Simulation summary

Compound  Space group  System  Theory  Remark  Result  measured
1T-palladium ditelluride  -  -  CHGNet 0.3.0 (machine-learned potential)  -  volume 25.4 Å³ per atom  volume 23.90 Å³/atom (113 K, diffraction)
diamond cubic Si  Fd-3m  -  DFT (LDA)  -  calculated band gap 0.46 eV  band gap 1.12 eV (adamantine, 300 K)
niobium diselenide  -  P_{Se} in a sheet, under +0.5% of biaxial strain in its plane, 12.5% P  DFT-r2SCAN  -  work function 5.21 eV  -
GeSiZr₂  #47  -  PET-OMAD-S (machine-learned potential)  -  volume 18.1 Å³ per atom  -
Bi3SbI12  R3  -  AM05  doubtful: it includes the strain energy of another functional's geometry  energy of mixing from BiI3 and SbI3 in the R-3 structure 0.347 meV/atom  -
monoclinic sodium hydroxide  -  -  HSE06@PBE  -  calculated band gap 4.80 eV  -
α-cristobalite germanium oxide  -  -  HSE03  -  calculated band gap 4.66 eV  GeO2 (rutile, P42/mnm): optical gap 5.35 eV (direct-allowed transition)
CdMgO₃Zn  #11  neutral Fᵢ, 24-atom cell, from the pure elements  SevenNet-l3i5+D3(BJ) (machine-learned potential)  doubtful: the cell, or its vacuum, may be too small for this result  defect formation energy 0.75 eV  -
Bi₂Rb  #141  -  DFT-PBEsol  -  volume 36.0 Å³ per atom  -
Ga₃InSb₄  #215  -  revTPSS  -  energy of formation -0.07 eV per atom  -
AlGaIn₂N₄  #6  -  revPBE  -  volume 13.8 Å³ per atom  -
α-Zr  P63/mmc  (11-20) surface, 6.5 Å film  DFT-PBEsol  doubtful  density of states within about 0.2 eV of the Fermi level 1.256 states/eV per atom  -